DFT results

PdZnAl6 in Pmmm, -3% uniaxial strain along [100] by r2SCAN => near-Fermi-level density of states (DOS, window half-width ≈ 0.2 eV) 0.304 states/eV per atom
PbAl2SnO6 in P4/mmm by SCAN => near-Fermi-level density of states (DOS, window half-width ≈ 0.2 eV) 0.192 states/eV per atom
AlIn₄P₅ in R3m, rhombohedral by LDA => calculated direct gap E_g,dir 1.018 eV [observed: Al0.2In0.8P (P63mc): band gap 1.8 eV (nanostructure, 300 K, broad cathodoluminescence peak assigned to the shell)]
YAg₂ in Fd3̄m, cubic, at the lattice parameters of Li₂Y by PET-OMat-S (machine-learned potential) => Hill shear modulus 11.76 GPa, modulus of elasticity (Hill average) 32.38 GPa, C11 58.31 GPa, C12 36.54 GPa, C44 12.38 GPa, ν_H 0.377
NaCl-type InTe, -1.2% (001) biaxial strain by PET-OMat-S (machine-learned potential) => strain energy per atom 2.329 meV atom⁻¹, ⟨σ_∥⟩ (tension positive) -1.024 GPa
hexagonal close-packed Pd by CHGNet 0.3.0 (machine-learned potential) (remark: without LO-TO splitting) => highest Γ-point phonon frequency 173 cm⁻¹
WHfN₂ in Ama2, orthorhombic by RPBE => calculated electronic band gap 0.00 eV
β-Sn₃N₄, +2% [0001] uniaxial strain, lateral dimensions fixed by LAK => calculated electronic band gap 0.71 eV [observed: unstrained Sn3N4 (γ, spinel, Fd-3m): band gap 1.55 eV]